Calculations on ordered AgCl0.25I0.75 in Cm (at 0.5 GPa) with HSE06+D3(BJ) yield a calculated band-gap energy of 2.35 eV.

Calculations on a 2D form of ordered GeS0.5Se0.5 with HSE06 hybrid DFT yield a calculated band-gap energy of 1.41 eV.

With DFT-LDA, we obtain for NiFe in Pm-3m a density of electronic states g(E) within roughly 0.2 eV on either side of the Fermi level of 1.568 states/eV per atom, a mean Fermi speed of 2.348 10⁵ m/s, a spin polarization around the Fermi energy of -83.50 % and a maximum local spin moment of 2.520 Bohr magnetons. Measurements on Fe0.5Ni0.5 (alloy, Fm-3m) find an ordered moment of 2.6 μB (for Fe, neutron diffraction and magnetometry).

Calculations on ZrTa3WC5 in Cm (+1.5% biaxial strain in the (010) plane) with r2SCAN meta-GGA yield a density of electronic states g(E) within roughly 0.2 eV on either side of the Fermi level of 0.314 states/eV per atom.

With MACE-MPA-0 (machine-learned potential), we obtain for Ni4TiGeO8 in F-43m (remark: not the ground state; without LO-TO splitting) a highest phonon wavenumber at q = 0 (without LO–TO splitting) of 730 cm^-1.

Calculations on hcp aluminium in P6_3/mmc with DFT (PBE) yield a density of electronic states g(E) within roughly 0.2 eV on either side of the Fermi level of 0.423 states/eV per atom, a mean Fermi speed of 14.81 10⁵ m/s, an isotropic shear modulus μ (Hill approximation) of 21.81 GPa, a Hill-averaged Young's modulus of 59.71 GPa, a second-order elastic constant C11 of 122.8 GPa and a second-order elastic constant C12 of 62.32 GPa. Experimentally, Al (Fm-3m) has a shear modulus of 26 GPa (typical value) and a Young's modulus of 69 GPa (bulk).

With PET-OMat-S (machine-learned potential), we obtain for PtPdSi2 in P21/m (-3% biaxial strain in the (010) plane, other dimensions held) an energy relative to the unstrained structure of 32.48 meV per atom and a mean biaxial stress (tension positive) of -12.27 GPa.

With DFT (PBE), we obtain for ReNb in Pm-3m (at 4 GPa) a density of electronic states g(E) within roughly 0.2 eV on either side of the Fermi level of 0.284 states/eV per atom, a mean Fermi speed of 8.038 10⁵ m/s, an isotropic shear modulus μ (Hill approximation) of 135.8 GPa, a Hill-averaged Young's modulus of 351.8 GPa, a second-order elastic constant C11 of 504.9 GPa and a second-order elastic constant C12 of 177.2 GPa.

Calculations on ScAlN2 in R-3m with DFT (PBE) yield a hole eff. mass (directional harmonic avg.) of 0.483 m0.

With PBE+D3(BJ), we obtain for ordered VSe0.5Te1.5 in P-3m1 (on the lattice of W2SeTe3) a net magnetization of 0.28 μB per atom.

Calculations on InBP2 in P-4m2 with DFT (PBE) yield a cell volume per atom of 18.1 A^3/atom.

With HSE06@PBE, we obtain for Ca4AsSbO in I4mm a calculated minimum vertical band gap of 2.188 eV.

Calculations on In2AlP2As in I-4m2 with DFT-LDA yield a heat of formation of -0.33 eV per atom.

With DFT (PBEsol), we obtain for TiRu in Pm-3m (on the lattice of TiCo) a density of electronic states g(E) within roughly 0.2 eV on either side of the Fermi level of 0.254 states/eV per atom and a mean Fermi speed of 8.131 10⁵ m/s.

Calculations on hexagonal close-packed lanthanum metal (-1.6% biaxial strain in the (0001) plane) with DFT (PBEsol) (remark: without LO-TO splitting) yield a highest phonon wavenumber at q = 0 (without LO–TO splitting) of 81 cm^-1.

Calculations on CuCoTiO4 in Imma with vdW-DF-C09 (remark: doubtful: it includes the strain energy of another functional's geometry) yield a heat of formation of -1.95 eV per atom.

With GFN1-xTB (tight binding), we obtain for BAs (boron monoarsenide) in P6_3/mmc (+0.5% biaxial strain in the (0001) plane) (remark: without LO-TO splitting) a highest phonon wavenumber at q = 0 (without LO–TO splitting) of 827 cm^-1. Experimentally, unstrained BAs (zinc blende, F-43m) has a highest zone-centre phonon of 698 cm⁻¹ (single crystal, 294 K, Raman spectroscopy).

With HSE06 hybrid DFT, we obtain for cristobalite-like germanium(IV) selenide in I-42d a calculated minimum vertical band gap of 2.506 eV. When GeSe2 (P21/c) is measured, the band gap is 2.5 eV (crystalline).

With DFT (PBE), we obtain for CuInGeS4 in I-4 (+2.4% biaxial strain in the (001) plane) an a of 5.764 angstrom, a cell length c of 9.946 angstrom, a density of 3.811 g/cm^3, a mean nearest-neighbour distance of 2.310 angstrom, a minimum distance from In to its nearest neighbors of 2.523 angstrom and a maximum first-shell In–neighbour separation r_max of 2.523 angstrom. Measurements on unstrained CuInGeS4 (tetragonal) find a density of 4.0777 g/cm³ (calculated from lattice parameters, X-ray).

With HSE06 hybrid DFT, we obtain for NaLaPI in P4/mmm (on the lattice of NaLaAsI) a calculated minimum vertical band gap of 0.831 eV.

Calculations on hcp Pt in P63/mmc with DFT (PBE) yield a cell volume per atom of 15.7 A^3/atom. In experiments on Pt (Fm-3m), the volume is 15.08 Å³/atom (diffraction).

Calculations on Sc2YGaN4 in Pmmm with DFT (PBEsol) yield a heat of formation of -1.48 eV per atom.

With SevenNet-0 (machine-learned potential), we obtain for o-hafnium dioxide in Pca2_1 a cell volume per atom of 11.2 A^3/atom. Measurements on HfO2 (P21/c) find a volume of 11.53 Å³/atom (diffraction).

Calculations on cubic vanadium mononitride with CHGNet 0.3.0 (machine-learned potential) (remark: doubtful: the cell's symmetry or starting geometry may have kept it from a lower structure) yield an isotropic shear modulus μ (Hill approximation) of 12.25 GPa, a Hill-averaged Young's modulus of 36.09 GPa, a second-order elastic constant C11 of 284.4 GPa, a second-order elastic constant C12 of 187.5 GPa and a second-order elastic constant C44 of 2.31 GPa. In experiments on it, the shear modulus is 159 GPa (isotropic average) and the Young's modulus is 380 GPa (cubic, 298 K). In experiments on VN (Fm-3m), the C44 is 133 GPa (film, line-focus acoustic microscopy). In experiments on VN (cubic, Fm-3m), the C11 is 537 GPa (epitaxial single-crystal film on MgO(001), 2.6 um thick, SAW velocity directional variation) and the C12 is 121 GPa (epitaxial single-crystal film on MgO(001), 1.2 um thick, SAW velocity directional variation).